{"formula": "WC-type ZrSe", "sg": "P-6m2", "case": "(11-20) surface", "xc": "PBEsol", "surface energy [J/m²]": 1.69}
{"formula": "Cu1 Ir2 La2", "sg": "#71", "case": "(001)-oriented surface", "xc": "RPBE", "adsorption energy of OH by RPBE [eV]": -1.70, "adsorption energy of OOH by RPBE [eV]": 1.42, "adsorption energy of OH less that of OOH by RPBE [eV]": -3.112}
{"formula": "Zn16Ge15SiAs8P24", "sg": "P1", "xc": "r2SCANh", "energy of formation [eV per atom]": -0.29}
{"formula": "Br4 Rb2 Sr1", "sg": "#55", "xc": "DD-r2SCANH with spin-orbit coupling", "calculated band gap [eV]": 7.20}
{"formula": "Ca2Sn3O8", "sg": "C2/m", "xc": "a hybrid's calculation of manganese's light (HSE06 ΔSCF on r2SCAN+U's structure, scaled to measurement)", "energy of Mn²⁺'s emission [eV]": 2.02}
{"formula": "Ag16 Ge8 Hg7 Rh1 S32", "sg": "#1", "xc": "r2SCAN", "largest atomic moment [μB]": 1.56, "magnetisation [T]": 0.00, "lead of parallel spins over the best other order [meV per magnetic atom]": -2}
{"formula": "ThTaGe2", "sg": "Pnma", "case": "(210) surface", "xc": "r2SCAN+rVV10", "surface energy [J/m²]": 1.49}
{"formula": "C1 N1 Ti6", "sg": "#163", "case": "(11-21)-oriented surface", "xc": "PBEsol", "surface energy [J/m²]": 2.42}
{"formula": "Hf4 N6 Sr1", "sg": "#12", "case": "neutral N vacancy", "xc": "r2SCAN", "change of the net moment by a vacancy [μB]": 0.00}
{"formula": "As3 Ge1 In1 Zn1", "sg": "#8", "case": "substitutional Ru on the In site", "xc": "a hydrogen-like model (on r2SCAN+rVV10's band mass)", "remark": "a hydrogen-like estimate", "defect's donor level by HSE06, below the conduction-band bottom [eV]": 0.00, "defect's deepest level by HSE06, from the nearer band edge [eV]": 0.00}
{"formula": "Nb1 Si1 Sm1", "sg": "#129", "xc": "r2SCAN", "remark": "4f moments left out", "largest atomic moment [μB]": 0.22, "magnetisation [T]": 0.12, "size of the spin polarisation at Fermi level [%]": 24, "lead of parallel spins over the best other order [meV per magnetic atom]": 8}
{"formula": "NdThCo4", "sg": "R3m", "xc": "r2SCAN", "shear modulus [GPa]": 29, "Young's modulus [GPa]": 78}